Simulation summary

C₆H₆FN in Pca2₁, orthorhombic by r2SCAN+rVV10 -> volume 8.7 Å³/atom [experiment: volume = 9.41 Å³/atom (220 K, diffraction)]
Pb₅Te₄S in R-3m, rhombohedral by r2SCAN+rVV10 -> hole mass (in the ab plane) 0.13 m_e, hole mass (along c) 0.44 m_e
SrFe₆Ge₆ in P6/mmm, hexagonal by r2SCAN -> plasma frequency 1.80 eV, rms Fermi velocity 2.72 ×10⁵ m/s, resistivity times mean free path 43.4 ×10⁻¹⁶ Ω m², lowest plasma frequency 1.62 eV, highest plasma frequency 1.88 eV, resistivity times mean free path along best axis 40.8 ×10⁻¹⁶ Ω m²
Fe₃Te₄ in R-3, rhombohedral by r2SCAN -> mean Bader basin volume (Fe) 11.8 Å³, mean Bader basin volume (Te) 32.0 Å³
MgAg₆In in Amm2, orthorhombic by r2SCAN -> unscreened plasma energy of free electrons 7.34 eV, least unscreened plasma energy over polarisations 6.65 eV, lowest plasmon 7.68 eV, plasmonic quality −ε1/ε2 at 633 nm 2.8, sunlight absorbed by an opaque piece 15 %, daylight through a 10 nm film 39 %
Mg₇SiN₆ in Ibam, orthorhombic by r2SCAN -> elastic constant (C11) 314 GPa, elastic constant (C12) 39.6 GPa, elastic constant (C13) 78.7 GPa, elastic constant (C22) 299 GPa, elastic constant (C23) 86.9 GPa, elastic constant (C33) 171 GPa
AgHg₂AlSe₄ in I-42m, tetragonal by GW (G0W0 from r2SCAN) -> quasiparticle weight at valence top 0.73, quasiparticle weight at conduction bottom 0.76
Mg₃Zr₂Pt₂ in R-3m, rhombohedral by r2SCAN -> interband ε2 (3 eV) 11, interband ε2 (5 eV) 10
ZrTi2Co3 in P4/mmm by r2SCAN -> colour CIELAB (L*) 76, colour CIELAB (a*) 1, colour CIELAB (b*) -4, colour CIELAB (C*) 4
AuBiSb in C2, monoclinic by r2SCAN+rVV10 -> interband ε2 (0.5 eV) 49, interband ε2 (0.75 eV) 40, interband ε2 (1 eV) 28, interband ε2 (1.25 eV) 29, interband ε2 (1.5 eV) 28, interband ε2 (2 eV) 27
RbAgPtBr₆ in P312, trigonal by HSE06 -> computed band gap 2.09 eV
Ba2ZnAsN in P21/m by r2SCAN+rVV10 -> gap slope with pressure -5.6 meV/GPa, computed gap slope with log volume 0.27 eV, computed least direct gap slope with log volume 1.21 eV, hydrostatic bulk modulus 48.2 GPa
Na₂CeNpCl₈ in P-1, triclinic by r2SCAN+U -> mean Bader charge (Na) 0.89 e, mean Bader charge (Ce) 2.11 e, mean Bader charge (Np) 2.13 e, mean Bader charge (Cl) -0.75 e
Li₈CuN₃ in C2/m, monoclinic by r2SCAN with spin–orbit coupling -> r2SCAN gap with the coupling 0.70 eV
Sr₂AlRhO₆ in Fm-3m, cubic by r2SCAN -> elastic constant (C11) 308 GPa, elastic constant (C12) 119 GPa, elastic constant (C44) 113 GPa
Zr₂Au₆Al in C2/m, monoclinic by r2SCAN -> formation energy -0.52 eV/atom